{"compound": "cubic CaCu3Rh4O12", "space_group": "Im-3", "method": "DFT-r2SCAN", "volume per atom [Å3/atom]": 10.1}
{"compound": "α-Al2O3", "space_group": "R-3c", "method": "DFT-r2SCAN", "volume per atom [Å3/atom]": 8.5, "measured": "volume 8.53 Å³/atom (diffraction)"}
{"compound": "tetragonal RbHCl2", "space_group": "I4/mcm", "method": "DFT-r2SCAN", "volume per atom [Å3/atom]": 26.3}
{"compound": "triclinic Te2O3F2", "space_group": "P-1", "method": "r2SCAN+rVV10", "volume per atom [Å3/atom]": 14.2}
{"compound": "cubic Zr2TcRh", "space_group": "Fm-3m", "method": "DFT-r2SCAN", "volume per atom [Å3/atom]": 17.6}
{"compound": "tetragonal ordered Ba0.5Ca0.5Te2", "space_group": "P4/nbm", "method": "DFT-r2SCAN", "volume per atom [Å3/atom]": 35.4}
{"compound": "orthorhombic Ag2GeS3", "space_group": "Cmc2_1", "method": "r2SCAN+rVV10", "volume per atom [Å3/atom]": 21.9, "measured": "volume 22.06 Å³/atom (diffraction)"}
{"compound": "chalcopyrite ZnGeSb2", "space_group": "I-42d", "method": "HSE06+D3", "volume per atom [Å3/atom]": 27.3}
{"compound": "hexagonal Pt2Si3", "space_group": "P6_3/mmc", "method": "DFT-PBEsol", "volume per atom [Å3/atom]": 15.8}
{"compound": "La2Ti2O7 pyrochlore", "method": "DFT-r2SCAN", "volume per atom [Å3/atom]": 12.9, "measured": "La2Ti2O7 (P21): volume 12.65 Å³/atom (diffraction)"}
{"compound": "trigonal Ti2Mn4Al3", "space_group": "P-3m1", "method": "DFT-r2SCAN", "volume per atom [Å3/atom]": 14.2}
{"compound": "cubic HfMn", "space_group": "Pm-3m", "method": "DFT-r2SCAN", "volume per atom [Å3/atom]": 17.8}